DFT results

crystal & symmetry & system & experiment & method & remark & result \\
\hline
CaRuSn(100) surface & P4/nmm & film 11.3 angstroms in thickness & - & TASK & - & near-Fermi-level density of states (DOS, window half-width ≈ 0.2 eV) 0.464 states/eV per atom \\
La2PTe & R3m & (11-20) surface, 4.2 Å film & - & HSE06 & - & electron work function 3.1 eV \\
YAgS$_{2}$(110) surface & C2/m & film 11.5 angstroms in thickness & - & HISS+SOC & doubtful: it includes the strain energy of another functional's geometry & surface energy 0.7 J/m2 \\
Ni$_{3}$AgSn$_{2}$Bi(010) surface & Cm & film 4.2 angstroms in thickness & - & PBEsol & - & surface energy 1.0 J/m2 \\
SnGe$_{4}$Si & Pm & neutral Si antisite on the Ge site (site 2 of 8), 24-atom simulation cell & - & r2SCAN & - & mean outward displacement of first-shell atoms from the defect site -0.037 Å; max. displacement of host atoms 0.043 Å \\
TiSbTe & Immm & - & - & PBEsol & - & near-Fermi-level density of states (DOS, window half-width ≈ 0.2 eV) 0.193 states/eV per atom; G$_{H}$ 57.73 GPa; Hill-averaged Young's modulus 141.2 GPa; ν$_{H}$ 0.223; longitudinal wave velocity of the polycrystalline aggregate 4.692 km/s; transverse acoustic velocity v$_{T}$ in polycrystalline form 2.802 km/s \\
GaAl$_{5}$N$_{4}$P$_{2}$ & P3m1 & Ge atom occupying a P lattice site (next to 4 Al), sublattice concentration 1/8 & - & PET-MAD-S 1.6 (machine-learned potential) & - & substitution energy 1.7 eV \\
GaAlNP & Pmn2$_{1}$ & Mn atom occupying an Al lattice site, 12.5% Mn-doped & - & mBEEF & - & total spin magnetic moment of the cell 4 μ_B; largest on-site spin moment 3.748 μ_B \\
LaY$_{4}$Au$_{5}$ & - & (110)-oriented film, ca. 10 Å thick, outermost gold exchanged for silver & - & HSEsol & - & electron work function 3.3 eV \\
Nb$_{3}$Rh$_{7}$ & P$\bar{1}$ & neutral Nb antisite on the Rh site (site 1 of 4), 30-site supercell, μ_Nb at the Nb-rich limit & - & PET-MAD-S 1.6 (machine-learned potential) & - & formation energy 0.3 eV \\
L12 AuCu$_{3}$ & Pm$\bar{3}$m & - & - & r2SCAN+SOC & - & near-Fermi-level density of states (DOS, window half-width ≈ 0.4 eV) 0.272 states/eV per atom \\
Sn$_{4}$PtSe$_{10}$ & P$\bar{3}$m1 & neutral Pt antisite on the Sn site (site 1 of 2), 45-atom supercell, elemental reference states & - & rVV10 & - & formation energy -0.4 eV \\
Ti$_{2}$TaMo$_{3}$ & P3m1 & - & - & r2SCAN & - & volume 16 A^3/atom \\
Al4GaInSb6 & Pm & Tl substitutional on In, 1/4 substitution & - & HSE06 & doubtful: it includes the strain energy of another functional's geometry & substitution energy 0.7 eV \\
Y$_{4}$InSe$_{2}$S & I4/mmm & - & - & PET-MAD-S 1.6 (machine-learned potential) & - & elastic stiffness constant C$_{44}$ 21.81 GPa; Γ-point frequency of the computational cell's topmost phonon branch 235.2 cm^-1; excess enthalpy over a mechanical mixture of I4/mmm Y$_{4}$InSe$_{3}$ and I4/mmm Y$_{4}$InS$_{3}$ 5.128 meV/atom; ν$_{H}$ 0.301; longitudinal wave velocity of the polycrystalline aggregate 4.715 km/s; transverse acoustic velocity v$_{T}$ in polycrystalline form 2.514 km/s \\
TeO$_{2}$(100) surface & Fdd2 & film 9.7 angstroms in thickness & bulk TeO2 (alpha-TeO2 (paratellurite), P41212): smallest direct gap 3.79 eV (powder, diffuse reflectance spectroscopy) & r2SCAN & - & computed min. direct gap 3.208 eV \\
Hg7SeTe6 & Cm & neutral Te vacancy (site 1 of 6), 42-atom cell, from the pure elements & - & vdW-DF3-opt2 & doubtful: it includes the strain energy of another functional's geometry & formation energy 1.4 eV \\
Co$_{5}$Ga$_{6}$ & Immm & - & - & PBEsol & - & near-Fermi-level density of states (DOS, window half-width ≈ 0.4 eV) 0.536 states/eV per atom \\
MnAu2Sn6 & Immm & - & - & r2SCAN & - & near-Fermi-level density of states (DOS, window half-width ≈ 0.2 eV) 0.385 states/eV per atom; spin polarization near the Fermi level 7.51 %; largest on-site spin moment 3.849 μ_B \\
La$_{3}$Mn$_{4}$Sn$_{4}$ & Immm & - & - & PET-OMat-S (machine-learned potential) & not the ground state & formation energy from the elements -0.3 eV/atom \\
Fe$_{5}$Ga(100) surface & Cmmm & film 3.9 angstroms in thickness & - & PBEsol & - & electron work function 4.9 eV \\
RhPd$_{8}$ & I4/mmm & - & - & vdW-DF2 & - & near-Fermi-level density of states (DOS, window half-width ≈ 0.2 eV) 2.159 states/eV per atom \\
MgLaPdSi2 & I-4m2 & (100) surface, 10.4 Å film & - & PBEsol & - & near-Fermi-level density of states (DOS, window half-width ≈ 0.2 eV) 0.408 states/eV per atom \\
SrMg$_{2}$Ag$_{2}$Sn$_{2}$ & R$\bar{3}$m & neutral Sr antisite on the Mg site, 28-atom simulation cell & - & PBEsol & - & mean outward displacement of first-shell atoms from the defect site 0.149 Å; max. displacement of host atoms 0.442 Å \\
Fe6Co & R-3m & (0001) surface, 11.3 Å film & - & r2SCAN & - & near-Fermi-level density of states (DOS, window half-width ≈ 0.2 eV) 0.573 states/eV per atom; spin polarization near the Fermi level -60.62 %; largest on-site spin moment 3.057 μ_B \\
W$_{5}$Ta$_{4}$ & I4/mmm & - & - & r2SCAN & - & volume 17 A^3/atom \\
Mo$_{2}$Zn$_{9}$Al$_{3}$ & P$\bar{3}$m1 & neutral Mo vacancy defect, 42-atom simulation cell & - & HISS & - & near-Fermi-level density of states (DOS, window half-width ≈ 0.4 eV) 0.225 states/eV per atom \\
Nb5Te4 & I4/m & - & - & HSE06 & - & near-Fermi-level density of states (DOS, window half-width ≈ 0.4 eV) 0.439 states/eV per atom \\
Ca$_{2}$MgSe$_{3}$ & Immm & As atom occupying a Se lattice site (site 2 of 2), sublattice concentration 1/15 & - & HSE06 & - & computed maximum bandgap in the neighbourhood of the Fermi energy 1.816 eV; computed gap between the highest occupied and lowest unoccupied levels 0.794 eV; total spin magnetic moment of the cell 1 μ_B; largest on-site spin moment 0.308 μ_B \\
Ni14GaAl & P4/mmm & neutral Ni vacancy (site 2 of 5), 32-atom cell & - & PBEsol & - & mean outward displacement of first-shell atoms from the defect site -0.027 Å; max. displacement of host atoms 0.037 Å \\
Au2AgSn4 & R-3m & (10-11) surface, 7.8 Å film & - & r2SCAN & - & mean nearest-neighbor separation 2.793 Å; extent of the slab's atomic coordinates along the surface normal 6.445 Å; min. internuclear distance 2.702 Å \\
TaWSSe$_{3}$ & P$\bar{3}$m1 & - & - & optB88-vdW & - & near-Fermi-level density of states (DOS, window half-width ≈ 0.4 eV) 0.341 states/eV per atom \\